{"compound": "CsCl-type CoSi", "space_group": "Pm-3m", "system": "-1.5% biaxial strain in the (001) plane", "method": "r2SCAN+rVV10", "total magnetic moment per atom [Bohr magnetons per atom]": 0.43}
{"compound": "rhombohedral Nb8CuNi3Pt12", "space_group": "R-3m", "method": "r²SCAN", "mean atomic volume [Å3/atom]": 15.6}
{"compound": "monoclinic NaInCr2O8", "space_group": "C2/m", "method": "SevenNet-l3i5 (machine-learned potential)", "frequency of the lowest Γ-point optical mode (negative values denote imaginary frequencies) [cm^-1]": 84.55}
{"compound": "rhombohedral ordered ScAs0.5Sb0.5", "space_group": "R-3m", "method": "LDA (VWN)", "remark": "doubtful: it includes the strain energy of another functional's geometry", "relative energy E_rel (reference: P63/mmc structure) [meV/atom]": 4.31}
{"compound": "FeCo8", "space_group": "I4/mmm", "method": "rMS-RPBEl", "total magnetic moment per atom [Bohr magnetons per atom]": 1.84}
{"compound": "hexagonal YNi2Ge", "space_group": "P63/mmc", "method": "r²SCAN", "N(E) within ~0.2 eV of EF [states/eV per atom]": 0.603}
{"compound": "AlGa2N3", "space_group": "Cmc21", "method": "HSE06@PBE", "calculated band gap [eV]": 4.01, "lab value": "AlGa2N3 (alloy, P63mc): band gap 4.09 eV (film, photoluminescence peak)"}
{"compound": "K2UO4", "space_group": "Cmmm", "method": "r²SCAN", "unit-cell edge length a [Å]": 7.934, "unit cell dimension b [Å]": 10.66, "c-axis lattice parameter [Å]": 3.532, "mass per unit volume [g/cm3]": 4.226, "average nearest-neighbor distance ⟨dNN⟩ [Å]": 2.239}
{"compound": "tetragonal UGeSe", "space_group": "I4/mmm", "method": "DFT-LDA", "total magnetic moment per atom [Bohr magnetons per atom]": 0.57}
{"compound": "trigonal SrRuTeO6", "space_group": "P312", "method": "GGA-PBEsol", "frequency of the lowest Γ-point optical mode (negative values denote imaginary frequencies) [cm^-1]": 124.4}
{"compound": "tetragonal Zr5S4", "space_group": "I4/m", "system": "-0.75% biaxial strain in the (001) plane", "method": "r²SCAN", "mean atomic volume [Å3/atom]": 20.4}
{"compound": "orthorhombic LuCrB4", "space_group": "Cmmm", "system": "on the lattice of ScCrB4", "method": "revTPSS", "N(E) within ~0.4 eV of EF [states/eV per atom]": 0.211}
{"compound": "CdSn2S3", "space_group": "I4/mmm", "method": "MACE-MPA-0 (machine-learned potential)", "frequency of the lowest Γ-point optical mode (negative values denote imaginary frequencies) [cm^-1]": -54.61}
{"compound": "tetragonal Co2PtNi", "space_group": "P4/mmm", "method": "GGA-PBEsol", "N(E) within ~0.2 eV of EF [states/eV per atom]": 1.047, "mean Fermi speed [10⁵ m/s]": 3.286, "electron spin polarization in an energy window around EF [%]": -62.62, "largest single-site spin moment (m_max) [μ_B]": 1.758, "spin-orbit-induced magnetic anisotropy energy (positive for an easy axis) [meV/atom]": 0.333, "magnetocrystalline anisotropy constant K (K > 0 for an easy axis) [MJ/m³]": 4.564}
{"compound": "tetragonal ordered Sc0.6Al0.4N", "space_group": "I-4m2", "method": "GGA-PBEsol", "mean atomic volume [Å3/atom]": 12.6}
{"compound": "BaSr3O4", "space_group": "Cmmm", "method": "HSE", "calculated minimum direct band gap [eV]": 4.187}
{"compound": "triclinic C6F8O4", "space_group": "P-1", "system": "at 3 GPa", "method": "TPSSh", "calculated band gap [eV]": 3.94}
{"compound": "tetragonal Sc2BC2", "space_group": "I4/mmm", "system": "+1.5% biaxial strain in the (001) plane", "method": "GGA-PBEsol", "N(E) within ~0.2 eV of EF [states/eV per atom]": 0.378, "ΔE vs. the undeformed cell [meV/atom]": 5.684, "mean biaxial stress (tension positive) [GPa]": 5.188}
{"compound": "rhombohedral CaTl2MoWO8", "space_group": "R3m", "method": "HSE", "mean atomic volume [Å3/atom]": 17.6}
{"compound": "hexagonal niobium(II) sulfide (NbS)", "space_group": "P-6m2", "system": "+2% biaxial strain in the (10-10) plane", "method": "GGA-PBEsol", "mean atomic volume [Å3/atom]": 15.5, "lab value": "unstrained NbS (P-6m2): volume 15.55 Å³/atom (diffraction)"}
{"compound": "trigonal Sc2Zn2O5", "space_group": "P-3m1", "method": "rev-vdW-DF2", "remark": "doubtful", "mh* (harmonic average over directions) [m0]": 1.297}
{"compound": "rhombohedral ordered In0.5Ga0.5F3", "space_group": "R-3", "method": "r²SCAN", "remark": "doubtful: two programs disagree under PBEsol", "average nearest-neighbor distance ⟨dNN⟩ [Å]": 1.920}
{"compound": "trigonal zinc monosulfide (ZnS)", "space_group": "P3m1", "method": "DFT-LDA", "calculated minimum direct band gap [eV]": 1.936, "lab value": "ZnS (zincblende, F-43m): band gap 3.7 eV (300 K)"}
{"compound": "rhombohedral KSmS2", "space_group": "R-3m", "method": "MACE-MPA-0 (machine-learned potential)", "mean atomic volume [Å3/atom]": 27.5, "lab value": "volume 26.78 Å³/atom (293 K, diffraction)"}